Simulation summary

With HSE06, corrected for spin-orbit coupling, we obtain for orthorhombic CrSb₂ (No. 58) an E_f of -0.12 eV atom⁻¹.
Calculations on RbAg2SbS4 (P3221) with BEEF-vdW (remark: it relaxed far from the starting structure) yield an E_f of -0.43 eV atom⁻¹.
With revPBE, we obtain for CdI2-type CoI₂ (remark: it relaxed far from the starting structure) an E_f of -0.01 eV atom⁻¹. Experimentally, CoI2 (P-3m1) has a formation enthalpy of -88.7 kJ/mol (298 K).
Calculations on tetragonal Nb₅Ga₃ (No. 140) with rVV10 yield an E_f of -0.30 eV atom⁻¹. Experimentally, it has a formation enthalpy of -212 kJ/mol (give or take 0.018, by direct synthesis calorimetry).
Calculations on hexagonal UB₂ (No. 191) with optB86b-vdW yield an E_f of -0.61 eV atom⁻¹. In the lab, UB2 (P6/mmm) shows a formation enthalpy of -164.5 kJ/mol (298 K).
Calculations on D022 TaAl₃ (No. 139) with DFT-r2SCAN yield an E_f of -0.37 eV atom⁻¹. In experiments on TaAl3 (I4/mmm), the formation enthalpy is -95.3 kJ/mol, or -0.247 eV/atom (298 K, Knudsen effusion mass spectrometry).
With BEEF-vdW, we obtain for orthorhombic Mo₂C (No. 60) an E_f of -0.11 eV atom⁻¹. In the lab, it shows a formation enthalpy of -0.181 eV/atom (orthorhombic, 298 K).
Calculations on TlTaS3 (Pnma) with HSE06+D3 yield an E_f of -0.89 eV atom⁻¹.
Calculations on orthorhombic BaHgS₂ (No. 26) with r2SCAN+D3 yield an E_f of -1.41 eV atom⁻¹.
With r2SCAN0, we obtain for CsNO3 (P31) an E_f of -1.02 eV atom⁻¹. Measurements on it find a formation enthalpy of -118.11 kcal/mol (298 K).
With DFT-r2SCAN, we obtain for rutile MgF₂ an E_f of -3.83 eV atom⁻¹. In experiments on MgF2 (P42/mnm), the formation enthalpy is -3.8959 eV/atom (298 K).
Calculations on orthorhombic RbCuZrSe₃ (No. 63) with revTPSS yield an E_f of -1.17 eV atom⁻¹.
Calculations on tetragonal TmNi₂B₂C (No. 139) with rVV10 yield an E_f of -0.48 eV atom⁻¹.
Calculations on chalcopyrite ZnGeAs₂ with revPBE yield an E_f of -0.15 eV atom⁻¹. In experiments on it, the formation enthalpy is -73.2 kJ/mol.
With rev-vdW-DF2, we obtain for IrSi3 (P63mc) an E_f of 0.13 eV atom⁻¹.
Calculations on A15 V3Ge (Pm-3n) with optB86b-vdW yield an E_f of -0.35 eV atom⁻¹. In the lab, it shows a formation enthalpy of -141.2 kJ/mol (cubic, 298 K).
With vdW-DF-cx, we obtain for orthorhombic Ba₃Dy₂P₄S₁₆ (No. 60) an E_f of -1.25 eV atom⁻¹.
Calculations on millerite (NiS) with DFT (LDA) yield an E_f of -0.53 eV atom⁻¹. In experiments on it, the formation enthalpy is -82 kJ/mol (millerite, 298.15 K).
With revPBE, we obtain for cubic TmZn (No. 221) an E_f of -0.35 eV atom⁻¹.
With optB86b-vdW, we obtain for Y₂C electride an E_f of -0.37 eV atom⁻¹.
With LAK, we obtain for monoclinic La₂O₂(SO₄) (No. 15) an E_f of -2.99 eV atom⁻¹.
Calculations on InCl3 (C2/m) with r2SCAN0 yield an E_f of -1.43 eV atom⁻¹. In experiments on it, the formation enthalpy is -128.4 kcal/mol (298 K).
Calculations on TiAl3-type TaPd₃ with revPBE+D3 yield an E_f of -0.51 eV atom⁻¹. Experiment gives TaPd3 (I4/mmm) a formation enthalpy of -144.4 kJ/mol (direct synthesis calorimetry at 1473 K).
With LAK, we obtain for α-MgH₂ an E_f of -0.28 eV atom⁻¹. In experiments on it, the formation enthalpy is -74 kJ/mol (from hydrogen-saturated metal and H2 gas, van't Hoff plot).